| compound | space group | case | measured | theory | remark | volume [Å³ per atom] |
|---|---|---|---|---|---|---|
| La4GeAsTe2 | #10 | +1% biaxial strain in the (010) plane | - | r2SCAN meta-GGA | - | 32.9 |
| WSi3C4 | #160 | - | - | r2SCAN meta-GGA | - | 11.0 |
| D019 Fe3Ga | #194 | +1.5% biaxial strain in the (0001) plane | unstrained Fe3Ga (Pm-3m): volume = 12.67 Å³/atom (diffraction) | DFT (PBEsol) | - | 11.8 |
| WTiS2Se2 | #187 | +2.4% biaxial strain in the (0001) plane | - | GFN1-xTB (tight binding) | doubtful: it relaxed to a cell whose proportions differ from the given one's by over 8% | 18.4 |
| InCuO | #67 | at 7.5 GPa | - | DFT (PBEsol) | - | 14.2 |
| NbCu2Al | #123 | - | - | DFT (PBEsol) | - | 13.6 |
| TaIr3Mg2 | P4/mmm | at 5 GPa | - | r2SCAN+rVV10 | - | 14.9 |
| Cs2LaYO4 | #10 | - | - | SCAN+rVV10 | - | 19.6 |